{"formula": "monoclinic C₁₄H₁₈Au₂Cl₄N₂", "sg": "C2/m, No. 12", "case": "-0.75% biaxial strain parallel to (001)", "xc": "HSE06+D3", "calculated minimum direct band gap [eV]": 2.705, "strain energy [meV per atom]": -0.019, "half-trace of the in-plane stress tensor (compression negative) [GPa]": -0.235}
{"formula": "tetragonal SrLaF₅", "sg": "P4/mmm, No. 123", "xc": "vdW-DF3-opt2", "calculated minimum direct band gap [eV]": 5.426}
{"formula": "tetragonal CaSiN₂", "sg": "I-42d, No. 122", "xc": "HSE06", "calculated minimum direct band gap [eV]": 5.576, "experiment": "CaSiN2 (Pbca): optical gap = 4.5 eV (at an unstated temperature, by diffuse reflectance)"}
{"formula": "monoclinic Sn₂S₃Se", "sg": "C2/m, No. 12", "case": "-1% biaxial strain parallel to (001)", "xc": "HSE06+D3(BJ)", "calculated minimum direct band gap [eV]": 1.546}
{"formula": "rhombohedral CTe₁₄", "sg": "R-3m, No. 166", "xc": "DD-r²SCANH", "calculated minimum direct band gap [eV]": 1.574, "median optical transition energy E_med [eV]": 3.251}
{"formula": "monoclinic ZrGa₂F₈", "sg": "C2/m, No. 12", "case": "same cell size and shape as TiGa₂F₈", "xc": "GW (G0W0@r²SCAN)", "calculated minimum direct band gap [eV]": 7.276}
{"formula": "YS2", "sg": "C2/m", "xc": "revM11", "calculated minimum direct band gap [eV]": 8.050}
{"formula": "Sr2P2O2Se3", "sg": "C2/m", "xc": "B1WC", "calculated minimum direct band gap [eV]": 1.647}
{"formula": "AgAlSiS4", "sg": "C2", "xc": "HSE06", "calculated minimum direct band gap [eV]": 3.266}
{"formula": "monoclinic Ca₂GeS₄", "sg": "P2₁/m, No. 11", "case": "+2.4% strain applied along the [001] axis", "xc": "PBEsol", "calculated minimum direct band gap [eV]": 2.082}
{"formula": "tetragonal RbAuC₂", "sg": "P4/mmm, No. 123", "xc": "PBEsol", "calculated minimum direct band gap [eV]": 2.059}
{"formula": "monoclinic In₂S₃", "sg": "Cc, No. 9", "xc": "HSE06", "calculated minimum direct band gap [eV]": 2.726, "directionally averaged hole effective mass (harmonic mean) [m0]": 1.033, "experiment": "In2S3 (β, tetragonal, spinel type, I41/amd): smallest direct gap = 2.03 eV"}
{"formula": "tetragonal LiCd₂InSe₄", "sg": "I-42m, No. 121", "case": "-3% biaxial strain parallel to (001)", "xc": "r2SCAN", "calculated minimum direct band gap [eV]": 1.562}
{"formula": "monoclinic In₄SeS₃", "sg": "Cm, No. 8", "xc": "r²SCAN0", "calculated minimum direct band gap [eV]": 2.272}
{"formula": "brookite TiO₂", "sg": "Pbca, No. 61", "xc": "GFN1-xTB (tight binding)", "calculated minimum direct band gap [eV]": 2.122, "experiment": "band gap = 3.2 eV (brookite, direct)"}
{"formula": "triclinic C₁₈H₁₈Br₂N₂O₂", "sg": "P-1, No. 2", "case": "at a pressure of 2 GPa", "xc": "r²SCAN+D3(BJ)-ATM", "calculated minimum direct band gap [eV]": 3.525}
{"formula": "W3Se3S2Te", "sg": "Cm", "case": "+2.25% shear strain between [100] and [010]", "xc": "r²SCANh", "calculated minimum direct band gap [eV]": 1.846, "median optical transition energy E_med [eV]": 4.992}
{"formula": "monoclinic BaHfBi₂O₈", "sg": "C2/m, No. 12", "xc": "HSE06", "calculated minimum direct band gap [eV]": 2.179}
{"formula": "calcium ferrite-type CaAl₂O₄", "xc": "EV93", "calculated minimum direct band gap [eV]": 5.162}
{"formula": "trigonal NiPtO₄", "sg": "P-3m1, No. 164", "case": "-1% strain applied along the [0001] axis", "xc": "r²SCAN+rVV10", "calculated minimum direct band gap [eV]": 0.679}
{"formula": "monoclinic In₅GaSe₆", "sg": "Cm, No. 8", "xc": "optPBE-vdW", "calculated minimum direct band gap [eV]": 0.455}
{"formula": "LiCoO2", "sg": "P63/mmc", "xc": "DSH", "calculated minimum direct band gap [eV]": 5.694}
{"formula": "CaPdO3", "sg": "P63mc", "xc": "HSE06", "calculated minimum direct band gap [eV]": 3.628, "directionally averaged hole effective mass (harmonic mean) [m0]": 1.995}
{"formula": "SiC2N4", "sg": "Pn-3m", "case": "+2% biaxial strain in the (001) plane", "xc": "DSH", "remark": "doubtful: the step to a band edge, which was taken from another method's bands, may not hold here", "calculated minimum direct band gap [eV]": 7.482}
{"formula": "monoclinic InSbF₆", "sg": "C2/m, No. 12", "case": "+3% strain applied along the [100] axis", "xc": "B3LYP", "calculated minimum direct band gap [eV]": 5.247}
{"formula": "HgZnSeTe", "sg": "Pmn21", "case": "+1% uniaxial strain along [100]", "xc": "HSE06", "calculated minimum direct band gap [eV]": 0.604}
{"formula": "rhombohedral Hg₂Be₃SSe₄", "sg": "R3m, No. 160", "xc": "PBEsol", "remark": "doubtful: the gap is so narrow that the bands may be crossed or inverted", "calculated minimum direct band gap [eV]": 0.139}
{"formula": "orthorhombic Ga₄AlInN₆", "sg": "Cmmm, No. 65", "case": "+0.8% strain applied along the [001] axis", "xc": "HISS", "calculated minimum direct band gap [eV]": 3.547, "strain energy [meV per atom]": 0.503, "uniaxial stress σ (positive in tension) [GPa]": 2.043}
{"formula": "Sc6AsN5", "sg": "P31m", "case": "+1% biaxial strain in the (0001) plane", "xc": "HSE06", "calculated minimum direct band gap [eV]": 2.744, "strain energy [meV per atom]": 1.354, "half-trace of the in-plane stress tensor (compression negative) [GPa]": 1.317}
{"formula": "triclinic C₈H₁₂P₄", "sg": "P-1, No. 2", "xc": "LDA", "calculated minimum direct band gap [eV]": 2.287}
{"formula": "tetragonal Cu₂CdGeTe₄", "sg": "I-42m, No. 121", "case": "+1.5% [110]/[001] shear strain", "xc": "CAM-B3LYP", "calculated minimum direct band gap [eV]": 2.911}
{"formula": "orthorhombic Sn₂Pb₂GeSTe₄", "sg": "Imm2, No. 44", "case": "+1% biaxial strain parallel to (001)", "xc": "HLE17", "calculated minimum direct band gap [eV]": 1.240}